At the PBEsol, at 300 K with vibrations level, Lu$_{2}$Ni$_{2}$Zn$_{15}$ (space group #166) shows a PBEsol volume at 300 K including vibrational effects of 14.76 Å^3/atom.

According to PBEsol, at 300 K with vibrations, Pa3P4 (space group I-43d) has a PBEsol volume at 300 K including vibrational effects of 19.74 Å^3/atom. As measured, it has a volume of 20.00 Å³/atom (diffraction).

At the PBEsol, at 300 K with vibrations level, Zr3Mo2Al3B (space group P63/mcm) shows a PBEsol volume at 300 K including vibrational effects of 16.45 Å^3/atom.

At the PBEsol, at 300 K with vibrations level, ThPtSi (space group I41md) shows a PBEsol volume at 300 K including vibrational effects of 20.97 Å^3/atom.

At the PBEsol, at 300 K with vibrations level, Mo$_{4}$PdP$_{5}$ (space group #194) shows a PBEsol volume at 300 K including vibrational effects of 14.44 Å^3/atom.

According to PBEsol, at 300 K with vibrations, LiTb$_{2}$CdPb$_{2}$ (space group #156) has a PBEsol volume at 300 K including vibrational effects of 24.69 Å^3/atom.

At the PBEsol, at 300 K with vibrations level, hexagonal zirconium monoxide (space group #189) shows a PBEsol volume at 300 K including vibrational effects of 12.70 Å^3/atom. Experimentally, ZrO (Fm-3m) has a volume of 12.33 Å³/atom (diffraction).

At the PBEsol, at 300 K with vibrations level, Ti$_{3}$ReB$_{6}$ (space group #38) shows a PBEsol volume at 300 K including vibrational effects of 9.04 Å^3/atom.